## Co2Sb2TeS [P21]
MACE-MPA-0 (machine-learned potential) results
volume: 19.2 Å³/atom

## GaSbO$_4$ [#30]
SevenNet-l3i5 (machine-learned potential) results
volume: 11.0 Å³/atom

## Rh$_4$Co [#12]
PET-OMat-S (machine-learned potential) results
volume: 13.5 Å³/atom

## Heusler CrRu$_2$Sn
DFT (r2SCAN) results
remark: not the ground state
volume: 14.8 Å³/atom

## V$_4$SbSe$_8$ [#216]
PET-OMat-S (machine-learned potential) results
volume: 21.8 Å³/atom

## Pt$_3$Ag [#166]
MACE-MPA-0 (machine-learned potential) results
volume: 15.9 Å³/atom
observed: Pt3Ag (Pm-3m): volume 14.83 Å³/atom (diffraction)

## TiPd$_4$ [#87]
MEAM (force field) results
volume: 14.9 Å³/atom

## InGa$_3$AlP$_5$ [#8]
PET-OMat-S (machine-learned potential) results
volume: 21.9 Å³/atom

## ordered Hg$_{0.75}$Zn$_{0.25}$Te [#160]
DFT (r2SCAN) results
volume: 33.7 Å³/atom

## ScBiSe3 [Cm]
rVV10 results
volume: 27.2 Å³/atom

## ScTlGeBr₆ [P312]
SevenNet-l3i5 (machine-learned potential) results
volume: 36.4 Å³/atom

## LaYCu$_2$S$_2$Te$_2$ [#7]
DFT (PBEsol) results
volume: 21.7 Å³/atom

## Cs$_2$CdGeTe$_4$ [#121]
r2SCAN+D3(BJ) results
volume: 38.1 Å³/atom

## Mg$_2$Cd$_3$S$_3$Te$_2$ [#160]
DFT (r2SCAN) results
volume: 28.2 Å³/atom

## SrScP [#129]
DFT (r2SCAN) results
volume: 28.6 Å³/atom

## Ta2CoSi2 [Immm]
DFT (PBEsol) results
remark: doubtful: it relaxed to a cell whose proportions differ from the given one's by over 8%
volume: 13.7 Å³/atom

## TiRh$_2$Ge [#139]
DFT (r2SCAN) results
volume: 14.1 Å³/atom

## Cs5KH4F2 [C2/m]
DFT (PBEsol) results
volume: 27.6 Å³/atom

## DyNiSi$_2$ [#63]
MACE-MPA-0 (machine-learned potential) results
remark: not the ground state
volume: 16.3 Å³/atom

## PtAuB2 [F222]
DFT-LDA results
volume: 13.6 Å³/atom

## TaW₂ReSe₈ [Pmm2]
r2SCAN+D3(BJ) results
volume: 20.5 Å³/atom

## Fe$_2$NiPt [#123]
EAM (force field) results
volume: 11.7 Å³/atom

## Sc2C3N6 [C2/m]
MACE-MPA-0 (machine-learned potential) results
volume: 11.5 Å³/atom

## Mg3BeC2 [Pn-3m]
hybrid DFT (HSE06) results
volume: 11.7 Å³/atom

## MgGa$_2$GeN$_4$ [#25]
DFT (r2SCAN) results
volume: 11.7 Å³/atom

## ordered Cd$_{0.25}$Hg$_{0.75}$S [#38]
Stillinger-Weber (force field) results
volume: 27.2 Å³/atom

## Mg2GaBiN4 [Pmc21]
PET-OMAD-S+D3(BJ) (machine-learned potential) results
volume: 13.3 Å³/atom

## Ca$_2$PdCuAl$_4$ [#38]
DFT (PBEsol) results
volume: 19.0 Å³/atom

## Th$_4$CuAg$_3$As$_4$O$_4$ [#121]
DFT (PBEsol) results
volume: 17.3 Å³/atom

## Sc5IrNi4 [P4/mmm]
DFT (PBEsol) results
volume: 15.4 Å³/atom

## Ti2Cu3 [I4/mmm]
HISS results
remark: doubtful
volume: 14.0 Å³/atom
observed: volume 13.77 Å³/atom (diffraction)

## ZrIrCoZn [#216]
DFT (PBEsol) results
volume: 14.4 Å³/atom